Cd2ZnTe3 in Cc, No. 9 / HSEsol / calculated minimum direct energy gap: 1.70 eV / calculated band gap including spin-orbit coupling: 1.40 eV / density ρ: 5.86 g/cm³ / energy above the convex hull of competing phases: 4 meV per atom
Na2Sn2Se5 in Pbca / HSE06 / calculated minimum direct energy gap: 1.97 eV / calculated band gap including spin-orbit coupling: 1.92 eV
tetradymite-type Sb2Te2Se / HSE06 / calculated minimum direct energy gap: 0.21 eV; vs experiment: band gap 0.34 eV (296 K, optical transmission)
La3SbO3 in C2/m / HSE06 / calculated minimum direct energy gap: 1.41 eV / density ρ: 6.31 g/cm³ / energy above the convex hull of competing phases: -10 meV per atom
Cs2S in Pnma, No. 62 / r2SCAN+U+rVV10 / calculated minimum direct energy gap: 2.84 eV
Ge2ON2 in Cmc21 / HSE06 / calculated minimum direct energy gap: 4.56 eV / calculated band gap including spin-orbit coupling: 4.43 eV
CaHfN2 in R-3m, No. 166 / HSE06 / calculated minimum direct energy gap: 2.34 eV
kesterite-type Cu2ZnGeS4 / HSE06 / calculated minimum direct energy gap: 2.00 eV / calculated band gap including spin-orbit coupling: 2.00 eV / density ρ: 4.31 g/cm³ / energy above the convex hull of competing phases: -19 meV per atom; vs experiment: band gap 2.25 eV (single crystal, spectroscopic ellipsometry at room temperature), band gap 1.85 eV (kesterite, direct); Cu2ZnGeS4 (orthorhombic, Pmn21): density 4.34 g/cm³ (experimental density)
Al17O21N3 in P1 / r2SCANh / calculated minimum direct energy gap: 5.91 eV / density ρ: 3.73 g/cm³ / energy above the convex hull of competing phases: 55 meV per atom
BaCaSn in Pnma, No. 62 / r2SCAN+rVV10 / calculated minimum direct energy gap: 0.52 eV
Zn5Te4S in P3m1 / r2SCAN+rVV10 / calculated minimum direct energy gap: 0.79 eV
chalcopyrite MgSiP2 in I-42d, No. 122 / r2SCANh / calculated minimum direct energy gap: 2.08 eV / density ρ: 2.29 g/cm³ / energy above the convex hull of competing phases: -78 meV per atom; vs experiment: band gap 2.34 eV (chalcopyrite, UV-vis-NIR transmittance), density 2.29 g/cm³ (chalcopyrite, from lattice constants)
CuMg2InS4 in Pmn2_1, No. 31 / HSE06 / calculated minimum direct energy gap: 2.46 eV
Ag2HgGeSe3S in Cm, No. 8 / HSE06 / calculated minimum direct energy gap: 0.83 eV / calculated band gap including spin-orbit coupling: 0.80 eV
Sr3MoO6 in R-3 / HSE06 / calculated minimum direct energy gap: 3.92 eV
SbAsTeSe2 in R3m / HSE06 / calculated minimum direct energy gap: 0.48 eV
AgCu2TaSe4 in P-42m, No. 111 / HSE06 / calculated minimum direct energy gap: 2.97 eV / calculated band gap including spin-orbit coupling: 2.28 eV
Mg2CdTe3 in Imm2 / HSE06 / calculated minimum direct energy gap: 2.69 eV
Tl2Sn2S3 in C2/c, No. 15 / HSE06 / calculated minimum direct energy gap: 1.59 eV / calculated band gap including spin-orbit coupling: 1.30 eV / density ρ: 6.02 g/cm³ / energy above the convex hull of competing phases: -9 meV per atom; vs experiment: Tl2Sn2S3 (monoclinic): density 6.55 g/cm³ (X-ray)
pabstite (BaSnSi3O9) / HSE06 / calculated minimum direct energy gap: 6.02 eV / calculated band gap including spin-orbit coupling: 5.80 eV
Cu2ZnSnTe2Se2 in C2, No. 5 / HSE06 / calculated minimum direct energy gap: 0.61 eV
LaTaON2 in Fmmm, No. 69 / HSE06 / calculated minimum direct energy gap: 1.68 eV; vs experiment: LaTaON2 (alloy, Imma): band gap 2.0 eV (optical measurement)
SrMnO3 in Pm-3m / r2SCAN / calculated minimum direct energy gap: 0.96 eV; vs experiment: SrMnO3 (4H hexagonal perovskite, P63/mmc): band gap 2.5 eV (film, UV-Vis transmission)
ordered ZnTe0.8Se0.2 in Imm2, No. 44 / HSE06 / calculated minimum direct energy gap: 2.10 eV / calculated band gap including spin-orbit coupling: 1.85 eV